Simulation summary

| compound | space group | system | method | remark | volume [Å³/atom] | lab value |
|---|---|---|---|---|---|---|
| tetragonal LiYS₂ | I4₁/amd | +1.6% (001) biaxial strain | DFT (PBEsol) | - | 20.3 | - |
| LiNbO3-type magnesium titanate | - | ε_[112̄0] = +1%, uniaxial | DFT (LDA) | - | 10.0 | unstrained MgTiO3 (R-3): volume 10.25 Å³/atom (diffraction) |
| monoclinic CsRbZn₂I₆ | Cm | - | SevenNet-l3i5 (machine-learned potential) | - | 50.1 | - |
| delafossite silver indium oxide | - | ε_[112̄0] = -1%, uniaxial | SOGGA | - | 14.5 | unstrained AgInO2 (R-3m): volume 14.63 Å³/atom (diffraction) |
| MnAu2Ga | Fm-3m | +2.4% uniaxial strain along [110] | hybrid DFT (HSE06) | - | 16.9 | - |
| trigonal Nb₂CuCS₂ | P3m1 | -1% (112̄0) biaxial strain | PET-OMat-S (machine-learned potential) | - | 14.8 | - |
| trigonal BaLuO₆Br | P312 | at a pressure of 9 GPa | PBEsol+D3 | - | 14.1 | - |
| LiZrPtIn | F-43m | +2% biaxial strain in the (001) plane | DFT (PBEsol) | - | 17.2 | - |
| orthorhombic ZrCoZn | Cmcm | - | r2SCAN+rVV10 | - | 15.0 | - |
| cubic Cs₂LiScCl₆ | Fm3̄m | - | PET-OMAD-S (machine-learned potential) | - | 26.1 | Cs2LiScCl6 (R-3m): volume 27.66 Å³/atom (diffraction) |
| Fe2P-type Pt₂Ge | - | - | hybrid DFT (HSE06) | - | 15.3 | - |
| tetragonal BaNi₂Si₂O₇ | I4/mmm | - | DFT (PBEsol) | not the ground state | 9.8 | - |
| orthorhombic V₃PdCu | Fmm2 | - | hybrid DFT (HSE06) | - | 13.1 | - |
| tetragonal CoSi₂ (cobalt disilicide) | I4/mcm | at a pressure of 6 GPa | hybrid DFT (HSE06) | - | 11.4 | CoSi2 (Fm-3m) at ambient pressure: volume 12.87 Å³/atom (diffraction) |
| orthorhombic La₃Zn₂Ga | Cmmm | - | DFT (PBEsol) | - | 25.3 | - |
| SnSe2 | P-4m2 | - | PET-OMat-S+D3(BJ) (machine-learned potential) | - | 29.4 | SnSe2 (P-3m1): volume 25.73 Å³/atom (diffraction) |
| Ti3VC2N2 | Cmmm | - | GFN1-xTB (tight binding) | - | 8.9 | - |
| tetragonal RbLiCdS₂ | I4̄m2 | - | hybrid DFT (HSE06) | - | 24.7 | - |
| orthorhombic Cd₃MoN₄ | Pmn2₁ | - | DFT (PBEsol) | - | 14.9 | - |
| triclinic Ca₄AsP₁₁ | P1 | -2% (100) biaxial strain | DFT (r2SCAN) | - | 21.8 | - |
| Mg2SnGeN4 | Pmn21 | - | PET-OMat-S+D3(BJ) (machine-learned potential) | - | 12.8 | - |
| tetragonal TaNbWMo | I4/mmm | -0.5% (001) biaxial strain | MACE-MPA-0 (machine-learned potential) | - | 16.9 | - |
| NiAs-type magnesium selenide | - | - | WC | - | 20.9 | - |
| CsBrCl2 | R-3m | - | TPSS | - | 37.5 | - |
| tetragonal NbMoPd | P4/nmm | - | DFT (PBEsol) | - | 15.8 | - |
| B-V2O5 | C2/c | - | DFT (r2SCAN) | - | 10.2 | V2O5 (Pmmn): volume 12.65 Å³/atom (diffraction) |
| tetragonal SrSc₃Zn₂ | P4/mmm | - | PET-OMAD-S (machine-learned potential) | - | 23.1 | - |
| rhombohedral ZnAlSbTe | R3m | ε_[11̄00] = +2%, uniaxial | DFT (r2SCAN) | - | 29.3 | - |
| tetragonal In₂GaAl₂Sb₅ | I4̄m2 | - | DFT (r2SCAN) | - | 31.5 | - |
| L10 FeCo | P4/mmm | - | DFT (PBEsol) | - | 10.9 | FeCo (Pm-3m): volume 11.66 Å³/atom (diffraction) |
| hexagonal ZrNbRuN₃ | P6₃22 | - | DFT (r2SCAN) | - | 11.0 | - |
| SrMgCu2As2 | P-3m1 | - | DFT (r2SCAN) | - | 19.1 | - |